First-principles data

r²SCAN+U ΔSCF, scaled to measurement gives Sr2LaAlO5 in Ima2 an energy of Ce³⁺'s lowest 4f-5d absorption of 2.83 eV and an energy of Ce³⁺'s 5d-4f emission of 2.39 eV.

r²SCAN+U ΔSCF, scaled to measurement predicts that BaGd4Si3O13 in P6_3, #173 (site: Gd1) has an energy of Ce³⁺'s lowest 4f-5d absorption of 3.84 eV and an energy of Ce³⁺'s 5d-4f emission of 3.49 eV.

PBEsol ΔSCF, scaled to measurement predicts that Cs2CaH2F2 in I4/mmm has an energy of Ce³⁺'s lowest 4f-5d absorption of 3.31 eV and an energy of Ce³⁺'s 5d-4f emission of 3.07 eV.

r²SCAN+U ΔSCF, scaled to measurement gives Gd4Si3O12 in R3, #146 (site: Gd4) an energy of Ce³⁺'s lowest 4f-5d absorption of 3.85 eV and an energy of Ce³⁺'s 5d-4f emission of 2.80 eV.

r²SCAN+U ΔSCF, scaled to measurement gives Cs2NaGdHF5 in Amm2, #38 (site: Gd1) an energy of Ce³⁺'s lowest 4f-5d absorption of 2.60 eV and an energy of Ce³⁺'s 5d-4f emission of 2.28 eV.

r²SCAN+U ΔSCF, scaled to measurement predicts that Sr3SiO5 in P4/ncc, #130 has an energy of Ce³⁺'s lowest 4f-5d absorption of 3.04 eV and an energy of Ce³⁺'s 5d-4f emission of 2.60 eV.